Calculated properties

We ran HSEsol on monoclinic Ge5SiN8 (space group #6) (+2% biaxial (100) strain at constant perpendicular cell length) and found that its calculated energy band gap is 3.52 eV.
When Ga2PAs (space group Pmn21) is calculated with hybrid DFT (HSE06), the calculated energy band gap is 2.07 eV. When GaP0.5As0.5 (alloy, F-43m) is measured, the band gap is 2.05 eV.
We ran DFT-PBE on orthorhombic Y2ScNb (space group #25) and found that its calculated energy band gap is 0.00 eV.
When tetragonal GaBiO2Te (space group #107) (in the unit cell of ScBiO2Te) is calculated with DFT (LDA), the calculated energy band gap is 0.00 eV.
We ran DFT-PBEsol on rhombohedral CaMg (space group #166) (ordered variant in C2/m) and found that its calculated energy band gap is 0.00 eV.
When trigonal In4TeSeS2 (space group #156) is calculated with PBE+D3(BJ), the calculated energy band gap is 0.16 eV.
We ran DFT-PBEsol on Ta2VC3 (space group P-3m1) (-0.8% uniaxial strain along [0001]) and found that its calculated energy band gap is 0.00 eV.
We ran DFT-PBEsol on 10H-silicon carbide (space group #156) (P = 15 GPa) and found that its calculated energy band gap is 1.88 eV. As measured, SiC (2H, P63mc) at ambient pressure has a band gap of 3.33 eV (indirect).
We ran optB88-vdW on trigonal Hf2SSeTe2 (space group #156) (30% unlike-species pairs, P3m1 ordering) and found that its calculated energy band gap is 0.00 eV.
We ran DFT-PBEsol on cubic Pt2CuZn (space group #225) and found that its calculated energy band gap is 0.00 eV.
We ran PBE0@PBE on MgGe2ZrO5 (space group P3m1) and found that its calculated energy band gap is 3.07 eV.
When rhombohedral vanadium monoxide (VO) (space group #166) (+1% [0001] uniaxial strain) is calculated with PBEsol+U, the calculated energy band gap is 2.44 eV.
We ran rev-vdW-DF2 on monoclinic AlB2N3 (space group #12) and found that its calculated energy band gap is 2.88 eV.
We ran HSE06@PBE on trigonal CdZnS2 (space group #156) (25% unlike-species pairs, P3m1 ordering) and found that its calculated energy band gap is 2.28 eV.
When Al5C3N (space group P63/mmc) (-2% uniaxial strain along [0001]) is calculated with PBE+D3, the calculated energy band gap is 1.40 eV. In experiments on unstrained Al5C3N (alloy, P63/mmc), the band gap is 2.2 eV.
When tetragonal TiVO4 (space group #119) (relaxed from the Pmn2_1 phase) is calculated with hybrid DFT (HSE06), the calculated energy band gap is 0.00 eV.
When AlSbO4 (space group P3121) (+3% biaxial strain in the (0001) plane, other dimensions held) is calculated with PBE+D4, the calculated energy band gap is 2.60 eV.
When tetragonal PbClBr (space group #129) is calculated with GW (G₀W₀@PBE), the calculated energy band gap is 3.78 eV.
We ran LAK on monoclinic LiAuI4 (space group #14) (under biaxial strain of +0.5% in the (001) plane) and found that its calculated energy band gap is 0.75 eV.
When trigonal InGa5As5Sb (space group #156) is calculated with DFT (r2SCAN), the calculated energy band gap is 0.00 eV.
We ran PBE0@PBE on orthorhombic sodium hydroxide (NaOH) (space group #57) and found that its calculated energy band gap is 6.05 eV.
We ran r²SCANh on orthorhombic HfGeTi2O8 (space group #25) and found that its calculated energy band gap is 3.69 eV.
When cubic barium aluminum tantalate (Ba2AlTaO6) (space group #225) (relaxed from C2/m) is calculated with RPBE, the calculated energy band gap is 3.54 eV.
When Pb2SnSe2Te (space group Imm2) is calculated with DFT (r2SCAN), the calculated energy band gap is 0.18 eV.